Computed values

Ru2CoSb (Fm-3m, cubic)
functional: PBEsol
lowest optical phonon at the zone centre (negative if imaginary): 186.4 cm⁻¹

InAg2BaSe4 (I-42m, tetragonal)
functional: PBEsol
lowest optical phonon at the zone centre (negative if imaginary): 21.28 cm⁻¹

ordered Ti0.25Zr0.75Rh (Pmmm, orthorhombic)
functional: PET-OMat-S (machine-learned potential)
lowest optical phonon at the zone centre (negative if imaginary): -37.44 cm⁻¹

Li4Cu2La3 (C2/m, monoclinic)
functional: PBEsol
lowest optical phonon at the zone centre (negative if imaginary): 45.86 cm⁻¹

CsNa2VSe4 (I-42m)
functional: PET-OMat-S+D3(BJ) (machine-learned potential)
lowest optical phonon at the zone centre (negative if imaginary): 39.58 cm⁻¹

alpha-cristobalite SiO2 (P41212)
functional: PBEsol
lowest optical phonon at the zone centre (negative if imaginary): 45.01 cm⁻¹
mean electronic relative permittivity: 2.253
long-wavelength refractive index (mean over directions): 1.501
birefringence (extraordinary less ordinary index): -0.004
experimental value: electronic permittivity 2.2 (along c), refractive index 1.484 (low-cristobalite, at 589 nm, 298 K, synthetic, mean index, white light, immersion), size of the birefringence 0.003 (β-cristobalite (low), at 589 nm)

Al2In3P4Sb (R3m, rhombohedral)
functional: SevenNet-l3i5 (machine-learned potential)
lowest optical phonon at the zone centre (negative if imaginary): 45.01 cm⁻¹

Al2GaInSb4 (P222, orthorhombic)
functional: MACE-MPA-0 (machine-learned potential)
lowest optical phonon at the zone centre (negative if imaginary): 29.59 cm⁻¹

PbBeN2 (I-42d, tetragonal)
functional: PBEsol
lowest optical phonon at the zone centre (negative if imaginary): 115.3 cm⁻¹

WTaAs2 (Imm2, orthorhombic)
functional: PBEsol
lowest optical phonon at the zone centre (negative if imaginary): 102.0 cm⁻¹

MgZnO2 (R3m)
functional: r2SCAN
lowest optical phonon at the zone centre (negative if imaginary): 74.62 cm⁻¹
mean electronic relative permittivity: 3.491
long-wavelength refractive index (mean over directions): 1.868

PtAg2I3Br (Amm2, orthorhombic), using the K2PtI3Br cell parameters
functional: r2SCAN
lowest optical phonon at the zone centre (negative if imaginary): -47.38 cm⁻¹

copper(I) tetrabromoaluminate (CuAlBr4) (I-4, tetragonal)
functional: PET-MAD-S 1.6 (machine-learned potential)
lowest optical phonon at the zone centre (negative if imaginary): 49.80 cm⁻¹

NiPdCo4 (Cm, monoclinic)
functional: EAM (force field)
lowest optical phonon at the zone centre (negative if imaginary): 108.8 cm⁻¹

B20 iron monosilicide, P = 12 GPa
functional: LDA
lowest optical phonon at the zone centre (negative if imaginary): 226.2 cm⁻¹

Hf2WTaC4 (C2/m, monoclinic)
functional: PBEsol
lowest optical phonon at the zone centre (negative if imaginary): 102.0 cm⁻¹